formula & symmetry & system & functional & remark & highest optical phonon frequency at Γ [cm⁻¹] & lab value \\
\hline
stannite-type Cu$_2$HgSiTe$_4$ & - & +1.6% uniaxial strain along [100], other dimensions held & PBEsol & without LO-TO splitting & 340 & - \\
InGa2AlO6 & R-3 & -0.75% biaxial strain in the (0001) plane & r²SCAN & without LO-TO splitting & 713 & - \\
NaZnCl3 & R-3 & on the lattice of NaMnCl3 & PBEsol & without LO-TO splitting & 247 & - \\
dimanganese arsenide & #129 & - & SevenNet-l3i5 (machine-learned potential) & without LO-TO splitting & 309 & - \\
ThSi2-type YSi2 & I41/amd & - & HSE06 & without LO-TO splitting & 449 & - \\
ZrPtIn & #189 & - & PBEsol & without LO-TO splitting & 209 & - \\
Cu$_2$ZnSiSSe$_3$ & #8 & +1.6% biaxial strain in the (001) plane & r²SCAN & without LO-TO splitting & 446 & - \\
CdZnSeTe & #24 & at 8 GPa & Stillinger-Weber (force field) & without LO-TO splitting & 330 & - \\
W$_2$TaMo$_3$ & #99 & - & EAM (force field) & without LO-TO splitting & 231 & - \\
LaPt$_4$Al$_3$ & #166 & +2.25% biaxial strain in the (11-20) plane & HSE06 & without LO-TO splitting & 340 & - \\
MnTiF6 & Fm-3m & - & PBEsol & without LO-TO splitting & 616 & - \\
ZrNbCSi & #164 & - & PET-MAD-S 1.6 (machine-learned potential) & without LO-TO splitting & 552 & - \\
ScO2 & C2/m & +3% uniaxial strain along [100] & BLYP & without LO-TO splitting & 825 & - \\
ZrPtS$_3$Te & #156 & -1% biaxial strain in the (0001) plane & rVV10 & without LO-TO splitting & 312 & - \\
HP3-silicon disulfide & - & +1.6% biaxial strain in the (001) plane & r²SCAN & without LO-TO splitting & 545 & unstrained SiS2 (bulk chain structure of edge-sharing tetrahedra, Ibam): highest zone-centre phonon 630 cm⁻¹ (Raman) \\
InGaBSb$_3$ & #44 & - & PBEsol & without LO-TO splitting & 478 & - \\
CaRuGa$_2$ & #123 & - & HSE06 & without LO-TO splitting & 235 & - \\
beta-GaSe & P63/mmc & +2% biaxial strain in the (10-10) plane & rVV10 & without LO-TO splitting & 283 & unstrained GaSe (hexagonal layered (beta), P63/mmc): highest zone-centre phonon 306.4 cm⁻¹ (single crystal, Raman scattering) \\
Al$_2$PSb & #160 & - & MACE-MPA-0 (machine-learned potential) & without LO-TO splitting & 416 & - \\
Zn4STe3 & Amm2 & - & Stillinger-Weber (force field) & without LO-TO splitting & 405 & - \\
Sr$_2$ScBiO$_6$ & #148 & - & r²SCAN & without LO-TO splitting & 714 & - \\
LaRhAs & #194 & - & rev-vdW-DF2 & without LO-TO splitting & 228 & - \\
B$_4$Al$_2$PSb$_5$ & #156 & - & PBEsol & without LO-TO splitting & 655 & - \\
PbCdSn$_2$Se$_4$ & #10 & +0.8% biaxial strain in the (001) plane & BEEF-vdW & without LO-TO splitting & 144 & - \\
Ba$_2$SrRuO$_6$ & #87 & -0.5% biaxial strain in the (001) plane & PET-OMat-S (machine-learned potential) & not the ground state; without LO-TO splitting & 694 & - \\
CsBaCO$_3$F & #187 & - & vdW-DF2 & without LO-TO splitting & 1298 & - \\
Ti$_2$Ru$_3$Al & #123 & +3.6% biaxial strain in the (001) plane & SevenNet-l3i5 (machine-learned potential) & without LO-TO splitting & 379 & - \\
In$_4$AlPAs$_4$ & #160 & - & HSE06 & without LO-TO splitting & 365 & - \\
BaSrIrNiO$_6$ & #216 & - & PBEsol & without LO-TO splitting & 713 & - \\
TlHfS$_2$Cl & #11 & -1.5% uniaxial strain along [010] & r²SCAN & without LO-TO splitting & 338 & - \\
PtNi & #166 & - & r²SCAN & without LO-TO splitting & 232 & - \\
Ga$_3$AlP$_2$Sb$_2$ & #35 & +4.5% uniaxial strain along [001], other dimensions held & SevenNet-0 (machine-learned potential) & without LO-TO splitting & 344 & - \\